Benchmark for ThAgPO (P4/nmm)

Lattice constant a
- calculated, r2SCAN meta-GGA: 3.973 Å
- expt.: 3.961 Å
- expt.: 3.966 Å

Lattice constant c
- calculated, r2SCAN meta-GGA: 8.842 Å
- expt.: 8.786 Å
- expt.: 8.778 Å